Calculated properties

[r2SCAN+U shifted to the HSE06 gap] FeBiF₆ (R-3, No. 148): refractive index at 589 nm (across c) = 1.67, refractive index at 589 nm (along c) = 1.69
[DFT-r2SCAN] Nb₃Ba₅O₃F₂₀ (P6₃/m, No. 176): elastic constant (C11) = 90.5 GPa, elastic constant (C12) = 36.9 GPa, elastic constant (C13) = 31.5 GPa, elastic constant (C33) = 99.7 GPa, elastic constant (C44) = 17.3 GPa
[DFT-r2SCAN] BiSn₃Nb₁₂ (Pmmm, No. 47): permittivity at 633 nm (ε1) = 2.0, permittivity at 633 nm (ε2) = 27
[DFT-r2SCAN] Sc₆GeAs₃S₂ (C2/m, No. 12): mean Bader basin volume (Sc) = 11.0 Å³, mean Bader basin volume (Ge) = 29.7 Å³, mean Bader basin volume (As) = 29.3 Å³, mean Bader basin volume (S) = 26.4 Å³
[r2SCAN shifted to the HSE06 gap] TiZnCdO₄ (Cmcm, No. 63): refractive index at long wavelengths = 1.99, electronic permittivity = 3.95, refractive index at 589 nm = 2.03, birefringence at long wavelengths = 0.086, birefringence at 589 nm = 0.090, Abbe number = 32
[DFT-r2SCAN] filled skutterudite Fe₄LaAs₁₂ (Im-3, No. 204) (remark: metallic, and in good metals electrons carry most of the heat): bulk over shear modulus = 1.25, longitudinal sound speed = 5.86 km/s, transverse sound speed = 3.64 km/s, mean sound speed = 4.01 km/s, Debye temperature = 466 K, minimum lattice thermal conductivity = 1.1 W/(m K); vs measured: Debye temperature 421 K (polycrystal, calorimetric, relaxation calorimetry)
[r2SCAN shifted to the HSE06 gap] IrCs₂O₂F₄ (C2/m, No. 12): refractive index at 589 nm (at 50° from c) = 1.62, refractive index at 589 nm (at 36° from b) = 1.79, refractive index at 589 nm (at 33° from a) = 2.40
[DFT-r2SCAN] BaWTeO5F2 (P21/c): mean Bader basin volume (Ba) = 24.2 Å³, mean Bader basin volume (W) = 9.0 Å³, mean Bader basin volume (Te) = 17.1 Å³, mean Bader basin volume (O) = 14.8 Å³, mean Bader basin volume (F) = 14.2 Å³
[DFT-HSE06] RbKFeO3 (P-1): calculated band gap = 2.48 eV
[r2SCAN+rVV10] Sc₄SrTe₆ (Cmcm, No. 63): states at the Fermi level = 0.50 per eV per atom
[DFT-r2SCAN] Nd₃SbO₇ (Cmcm, No. 63): distance to the next valence band = 0.03 eV
[DFT-r2SCAN] Chevrel-phase Mo₆PuSe₈: electrons per atom (filled shells, Pu 6d) = 1.9, electrons per atom (filled shells, Pu 5f) = 5.4, band centre from the Fermi level (filled shells, Pu 5f) = -1.10 eV, electrons per atom (filled shells, Mo 4d) = 5.2, band centre from the Fermi level (filled shells, Mo 4d) = -2.46 eV, electrons per atom (filled shells, Se 4p) = 4.4
[DFT-r2SCAN] Rh₃GdSi₂ (P6/mmm, No. 191): resistivity times mean free path along worst axis = 41.5 ×10⁻¹⁶ Ω m², spin polarisation of current = 3 %
[r2SCAN+rVV10] AuN₂Te (P-1, No. 2): calculated least direct gap = 1.57 eV, calculated band gap with spin-orbit coupling = 0.81 eV
[DFT-r2SCAN] CuNb₂Si₂ (Immm, No. 71): nearest neighbours (Cu–Si) = 2.31 Å, nearest neighbours (Nb–Si) = 2.67 Å
[r2SCAN+rVV10] UK₂I₈ (C2/m, No. 12): volume = 48.4 Å³/atom